Simulation summary

C5H16N2O10P2 [P-1, No. 2], under 0.5 GPa / r2SCAN+D3(BJ) / volume: 8.2 Å³ per atom [experiment: C5H16N2O10P2 (P-1) at ambient pressure: volume = 8.76 Å³/atom (193 K, diffraction)]
Rb3K2HgSb2 [R-3m, No. 166] / DFT-PBEsol / volume: 40.9 Å³ per atom
C6H3F3 [C2/c, No. 15] / r2SCAN+D3(BJ) / volume: 10.7 Å³ per atom [experiment: volume = 11.65 Å³/atom (233 K, diffraction)]
Sc2SbSe [Pmmn] / DFT-PBEsol / volume: 22.5 Å³ per atom
LiLuCl4 [I4_1/a, No. 88], -1.2% equibiaxial strain in (100) / MACE-MPA-0 (machine-learned potential) / volume: 22.1 Å³ per atom
ordered In0.5Ga0.5Sb0.5As0.5 [Pm, No. 6] / DFT-r2SCAN / volume: 28.7 Å³ per atom
ordered AlP0.2Sb0.8 [R3m, No. 160], +1% equibiaxial strain in (0001) / DFT-HSE06 / volume: 27.9 Å³ per atom
germanium diselenide [I-42d, No. 122], +1.6% equibiaxial strain in (001) / DFT-HSE06 / volume: 29.1 Å³ per atom